r2SCAN+rVV10 predicts that Li₃MoO₄(OH) (#160) has an energy of formation of -2.1 eV/atom. r2SCAN+D3 gives Ca(OH)Br·H₂O (#25) a volume of 13 Å³/atom. optB86b-vdW predicts that W3TeSe5 (Cm) has a volume of 22 Å³/atom. PBEsol predicts that CeNi9Si4 (I4/mcm) (compare: elements) has a volume in PBEsol of 12.03 Å³ per atom, a formation energy in PBEsol of -0.636 eV per atom and a largest moment on an atom in PBEsol of 0.00 μB. When it is measured, the volume is 12.59 Å³/atom (diffraction).